* (213)-oriented scheelite-type SrCrO4 surface, no spin: r2SCAN γ_surf 0.5 J/m²
* yttrium gallium nitride (Y4Ga2N) (I4/mmm, no. 139): r2SCAN V/N 23 Å³ per atom
* H1 Mg1 P1 (Pnma, no. 62): HSE06 calculated band-gap energy 2.8 eV
* intermetallic Ti6Ru6OsAl (R-3, no. 148): r2SCAN total magnetic moment per atom 0.0 μ_B/atom
* cesium ruthenium arsenide (CsRu2As2) (I4/mmm, no. 139): r2SCAN shear modulus 23 GPa, elastic modulus 59 GPa
* (11-20)-oriented intermetallic Zr3WRe5 surface (R-3m, no. 166): r2SCAN work function φ 4.3 eV
* LaTi3TaN5 (Pmmn): PBEsol shear modulus 130 GPa, elastic modulus 332 GPa
* tin selenide (SnSe2) (R-3m, no. 166): r²SCAN+rVV10 V/N 27 Å³ per atom [experimental value: SnSe2 (P-3m1): volume = 25.74 Å³/atom (diffraction)]
* (110)-oriented intermetallic Ba7Cu2Bi surface (Cmc2_1, no. 36): r2SCAN ΔE_ads of undissociated N2 at the r²SCAN level -2.24 eV
* (001)-oriented intermetallic RuPdBe2 surface (Pmma, no. 51): RPBE DFT (RPBE) adsorption energy for H* -0.19 eV, RPBE adsorption energy of CO -0.92 eV, RPBE adsorption energy of H relative to that of CO 0.73 eV
* Al2 O8 Sb1 Ta1 (Imm2, no. 44): r²SCAN+rVV10 compression modulus 234 GPa
* (001)-oriented Al2 As2 Cs2 Ni5 O14 surface (P-1, no. 2): r²SCAN+U+rVV10 ionization energy 2.2 eV
* C2 O4 Zn1 (P2_1/c, no. 14), He in an interstitial position: r2SCAN E_bind (single He interstitial) -0.56 eV, V(host + one He atom) − V(host) 13.9 Å^3, change in total magnetic moment of the cell on adding one He atom 0.00 μB
* InAs3O9 (Cc), (11-2) surface: r2SCAN γ_surf 0.8 J/m²
* lanthanum aluminum oxide (LaAl3O6) (C2/c, no. 15): r²SCAN+rVV10 V/N 13 Å³ per atom
* cesium nickel carbide (Cs2NiC2) (P-3m1, no. 164): r²SCAN+rVV10 V/N 27 Å³ per atom
* Ti9Ta11Sn2Ge6C16 (R-3m): PBEsol ΔHf -0.7 eV per atom
* Al4 As1 P3 (P6_3mc, no. 186): r²SCAN+rVV10 ρ 2.73 g/cm3, formation energy with respect to competing phases 8 meV per atom, cohesive energy of the solid 4.28 eV per atom
* intermetallic TaFeRuAl (P4/nmm, no. 129): HSE06 calculated band-gap energy 1.0 eV
* YTa3N6 (P21/m): HSE06 calculated lowest direct bandgap 0.97 eV
* intermetallic TiCoRh2 (P4/mmm, no. 123): r2SCAN ΔHf -0.5 eV per atom
* lanthanum iridium oxide (La3IrO6) (R-3, no. 148): HSE06 V/N 15 Å³ per atom
* Ca8 Ga12 O27 (R3m, no. 160): HSE06 calculated band-gap energy 4.5 eV
* CaNiGa3 (I4mm): r2SCAN ρ 5.71 g/cm3, formation energy with respect to competing phases 52 meV per atom, cohesive energy of the solid 3.53 eV per atom, DOS at the Fermi level 0.44 per eV per atom